compound & symmetry & system & method & remark & volume [Å³ per atom] & experimental value \\
\hline
zinc-blende Si$_{0.5}$Ge$_{0.5}$ & F-43m, no. 216 & - & r2SCAN & - & 21.3 & - \\
IrCo & R-3m & - & LDA & - & 12.1 & - \\
CaNdCoO$_{4}$ & Cmcm, no. 63 & - & PBE+U & - & 12.0 & - \\
B$_{6}$N$_{5}$Sb & R32, no. 155 & - & GFN1-xTB (tight binding) & doubtful: it relaxed to a cell whose proportions differ from the given one's by over 8% & 9.8 & - \\
Pd$_{2}$Au$_{3}$ & P4/mmm, no. 123 & - & PET-OMat-S (machine-learned potential) & - & 16.9 & - \\
NaLaHf$_{2}$O$_{6}$ & I-42m, no. 121 & -1% uniaxial strain along [001] & PBEsol & - & 13.0 & - \\
MnSi & Pm-3m & - & r2SCAN & - & 10.6 & MnSi (P213): volume 11.84 Å³/atom (diffraction) \\
Mg$_{2}$CdZnO$_{4}$ & P3m1, no. 156 & at 6 GPa & PBE & - & 13.0 & - \\
Ruddlesden-Popper Sr$_{2}$HfO$_{4}$ & I4/mmm, no. 139 & +1% uniaxial strain along [100] & PBE & - & 15.6 & - \\
Fe15Co & Pm-3m & - & MEAM (force field) & - & 11.7 & - \\
SrV$_{2}$F$_{8}$ & C2/m, no. 12 & - & PBE+U & - & 11.6 & - \\
SrIr2 & Fd-3m & - & PET-OMat-S (machine-learned potential) & - & 19.4 & - \\